DFT results

DFT-PBEsol gives WBi2O6 (No. 41) a mean atomic volume of 13.8 A^3/atom. As measured, WBi2O6 (Pca21) has a volume of 13.55 Å³/atom (diffraction).

DFT-PBEsol gives GaMo4Te4Se4 (No. 216) (biaxial ε∥ = -1.5%, (001) plane) a mean atomic volume of 22.5 A^3/atom. When unstrained GaMo4Te4Se4 (F-43m) is measured, the volume is 23.03 Å³/atom (diffraction).